Simulation summary

B2 PdTi (Pm-3m, #221) (under 5 GPa pressure) was studied in PBEsol, where its electronic DOS in a window of about ±0.2 eV centered on the Fermi energy equals 1.500 states/eV per atom and its Fermi-surface average of v$_{F}$ equals 3.689 10⁵ m/s.
orthorhombic BPdPt (Fdd2, #43) was studied in HISS (remark: doubtful: it includes the strain energy of another functional's geometry), where its energy relative to the Pmn21 ordering equals -18.45 meV per atom.
SrCF (C2/m) (-4.5% biaxial strain in the (001) plane, other dimensions held) was studied in PBEsol, where its energy difference ΔE with respect to the unstrained lattice equals 35.19 meV per atom and its mean in-plane stress (negative in compression) equals -7.669 GPa.
Within rSCAN, rhombohedral S (R-3m, #166) is found to have an electronic DOS in a window of about ±0.2 eV centered on the Fermi energy of 1.042 states/eV per atom and a Fermi-surface average of v$_{F}$ of 3.569 10⁵ m/s.
Within rev-vdW-DF2, Mo2TiTe6 (C2/m) is found to have an electronic DOS in a window of about ±0.2 eV centered on the Fermi energy of 0.428 states/eV per atom.
tetragonal AlV$_{5}$Zn$_{2}$ (I4/mmm, #139) was studied in LDA, where its electronic DOS in a window of about ±0.2 eV centered on the Fermi energy equals 0.953 states/eV per atom.
When Pb3Sr (P4/mmm) is measured, the volume is 30.84 Å³/atom (diffraction). Within SCAN, cubic Pb$_{3}$Sr (Pm-3m, #221) is found to have an average volume per atom of 30.7 A^3/atom.
Within HSE06, tetragonal Ag$_{5}$MgSr (I-4m2, #119) is found to have an E$_{form}$ of -0.20 eV per atom.
Within SevenNet-0 (machine-learned potential), monoclinic BaO$_{8}$Sb$_{2}$Si (C2/m, #12) is found to have a Voigt–Reuss–Hill shear modulus of 32.36 GPa, a VRH Young's modulus of 80.38 GPa, a VRH Poisson's ratio of 0.242, a longitudinal sound speed in the polycrystalline material of 4.444 km/s, a transverse wave speed c$_{T}$ in a polycrystalline solid of 2.593 km/s and a θ$_{D}$ from elastic constants of 343.9 K.
Within r2SCAN+SOC, hexagonal CrSn$_{2}$ (P6$_{2}$22, #180) ((0001) in-plane biaxial strain of +1.5%, no out-of-plane cell relaxation) is found to have an electronic DOS in a window of about ±0.2 eV centered on the Fermi energy of 0.645 states/eV per atom, a highest spin magnetic moment among all atomic sites of 3.528 Bohr magnetons and a magnitude of the largest atomic orbital magnetic moment of 0.017 Bohr magnetons.
Within PET-OMAD-S (machine-learned potential), monoclinic Al$_{5}$Ni$_{3}$Pt$_{2}$ (C2/m, #12) ((001) in-plane biaxial strain of +3%, no out-of-plane cell relaxation) is found to have an energy difference ΔE with respect to the unstrained lattice of 25.47 meV per atom and a mean in-plane stress (negative in compression) of 9.805 GPa.
rhombohedral Cu$_{4}$NiPt$_{2}$ (R3m, #160) was studied in SevenNet-0 (machine-learned potential), where its incompressibility equals 165 GPa.
orthorhombic BaCuPb$_{2}$ (Cmcm, #63) was studied in PBEsol, where its electronic DOS in a window of about ±0.2 eV centered on the Fermi energy equals 0.486 states/eV per atom, its Voigt–Reuss–Hill shear modulus equals 22.19 GPa, its VRH Young's modulus equals 57.13 GPa, its VRH Poisson's ratio equals 0.287, its longitudinal sound speed in the polycrystalline material equals 2.882 km/s and its transverse wave speed c$_{T}$ in a polycrystalline solid equals 1.575 km/s.
Within BEEF-vdW, tetragonal AsCaRu (P4/nmm, #129) is found to have an E$_{form}$ of -0.63 eV per atom.
Within PBEsol+DMFT, cubic Fe$_{3}$Mo (Pm-3n, #223) (fixed CrFe$_{3}$ cell) is found to have a largest paramagnetic-state d-shell local moment at long times of 1.234 Bohr magnetons, a max. d-shell μ$_{inst}$ of 2.104 Bohr magnetons and a ratio of the quasiparticle effective mass to the band mass of 3.035.
Within MACE-MPA-0+D3(BJ) (machine-learned potential), Ga6TeSe2S3 (P3m1) is found to have an E$_{form}$ of -0.58 eV per atom.